## Ga3Al2As2Sb3(100) slab in I-4m2, 6.3 Å film
PBEsol+D3(BJ) results
remark: doubtful
workfunction: 4.67 eV

## YSc2CuAl3Ge2(110) slab in Amm2, 7.6 Å film
MACE-MPA-0 (machine-learned potential) results
specific surface energy: 1.47 J m-2

## 211 MAX phase Cr2AlC, palladium substitutional on chromium, 1 in 16
r2SCAN results
remark: doubtful
a-axis length: 2.858 angstrom
c-axis lattice parameter: 12.85 angstrom
average bond length at the dopant site (3 nearest neighbors): 2.279 angstrom
relative change in volume per atom: 4.291 %

## KAgCdSe2 in P-1, Bi substituting for Se, 1 in 12
LDA results
total magnetic moment per cell: 1 μB
maximum local spin moment: 0.430 μB

## CaYTeSe(11-20) slab in R3m, 4.2 Å film
PET-OMAD-S (machine-learned potential) results
specific surface energy: 0.70 J m-2

## Al4P2AsSb(11-20) slab in P3m1, 8.0 Å film
PBEsol results
VBM depth below vacuum: 5.22 eV

## Cd2Zn2S3Se in R3m, indium substitutional on cadmium (site 1 of 2), 1 in 8
r2SCAN results
substitutional energy: 1.21 eV

## Eu2PBr(11-20) slab in R-3m, 4.2 Å film
r2SCAN results
remark: doubtful: it includes the strain energy of another functional's geometry
specific surface energy: 0.76 J m-2

## GaAl2As3 in Pmn21, (100) surface, 12.1 Å film
r2SCAN results
specific surface energy: 0.81 J m-2

## PtAu2Sn3 in R-3c, germanium substitutional on tin, 1 in 12
LDA results
density of electronic states g(E) within roughly 0.4 eV on either side of the Fermi level: 0.382 states/eV per atom

## Sc4BBrCl4 in C2/m, neutral chlorine vacancy (4-fold site), 30-atom cell
r2SCAN results
average nearest-neighbor outward relaxation at the defect site: -0.087 angstrom
maximum host-atom displacement: 0.108 angstrom

## Zn3PbSe4 in Pm-3m
EV93 results
reflectance (589 nm): 49.09 %
refractive index at a wavelength of 589 nm: 4.134
589 nm extinction coefficient: 2.475
refractive index at a wavelength of 193 nm: 1.163
193 nm extinction coefficient: 1.861

## TaPd3(001) slab in Pmmn, 14.5 Å film
PBEsol results
specific surface energy: 1.99 J m-2

## BaAg2GaGe in P4/nmm
HSE06 results
remark: doubtful: it includes the strain energy of another functional's geometry
formation energy from the elements: -0.28 eV/atom

## V2CrCo in P4/mmm, iron substitutional on cobalt, 1 in 8
PBEsol results
substitutional energy: -0.21 eV

## Zn3SSe2 in Cc, (010) surface, 11.8 Å film
r2SCAN results
VBM depth below vacuum: 6.02 eV

## MoIr in P4/mmm, (110) surface, 9.7 Å film
r²SCAN-L results
workfunction: 4.55 eV

## Fe5Ni6Ge in Immm
PBEsol results
B0: 209 GPa

## ScVO4 in Cmcm, tin substitutional on vanadium, 1 in 6
DSH results
calculated widest DOS gap near the Fermi level EF: 3.225 eV
calculated energy gap between occupied and unoccupied states: 1.139 eV
total magnetic moment per cell: 1 μB
maximum local spin moment: 0.490 μB
experiment: undoped ScVO4 (I41/amd): optical gap = 3.49 eV (77 K, lowest band of the luminescence excitation spectrum)

## MgZn5O6 in C2/m
LDA results
remark: doubtful
hole effective mass mh* harmonically averaged over directions: 0.808 m_e

## Sc3Se2 in Pnma, zirconium substitutional on scandium (site 2 of 3), 1 in 24
r2SCAN results
substitutional energy: 0.41 eV

## Pb2CdSeTe2(11-20) slab in P3m1, 8.7 Å film
PBEsol results
specific surface energy: 0.27 J m-2

## Ni in R-3m, neutral nickel self-interstitial, 27-atom cell
r2SCAN results
remark: doubtful: the result may have an error that comes from the set-up or the analysis
maximum host-atom displacement: 1.605 angstrom

## Sr4CrFeO6 in C2/m
PBEsol results
remark: not the ground state
volume per atom: 14.3 Å³ per atom

## LiAlP2S6, Pb substituting for P in a sheet, 1 in 8
PBEsol+D3(BJ) results
VBM depth below vacuum: 6.19 eV

## WHfTeS3 in Cm
r²SCAN+rVV10 results
density ρ: 7.278 g/cm3
mean nearest-neighbour (NN) spacing: 2.496 angstrom
a-axis length: 13.97 angstrom
cell parameter along the b axis: 3.449 angstrom
c-axis lattice parameter: 6.048 angstrom
conventional unit cell angle β: 113.4 degrees

## Au5Ag2 in C2/c, (100) surface, 12.8 Å film
HSE06 results
density of electronic states g(E) within roughly 0.2 eV on either side of the Fermi level: 0.218 states/eV per atom

## hP12-WB2, tantalum substitutional on tungsten, 1 in 16
TASK results
density of electronic states g(E) within roughly 0.4 eV on either side of the Fermi level: 0.229 states/eV per atom

## MgZnAl4O8 in R3m, neutral magnesium vacancy, 56-atom cell
r2SCAN results
total magnetic moment per cell: 2 μB
maximum local spin moment: 0.334 μB

## Ba2InTe4 in P21/m, lanthanum substitutional on barium (11-fold site), 1 in 8
r2SCAN results
remark: doubtful
density of electronic states g(E) within roughly 0.4 eV on either side of the Fermi level: 0.118 states/eV per atom

## Ca2PdAu in P4/mmm, neutral gold vacancy, 32-atom cell, from the pure elements
TM results
remark: doubtful: it includes the strain energy of another functional's geometry
energy of formation: 1.21 eV

## MnFeNi2 in Pmmm, (110) surface, 8.1 Å film
PBEsol results
remark: not the ground state
mean nearest-neighbour (NN) spacing: 2.413 angstrom
extent of the slab's atomic coordinates along the surface normal: 6.568 angstrom
minimum distance between any two atoms: 2.388 angstrom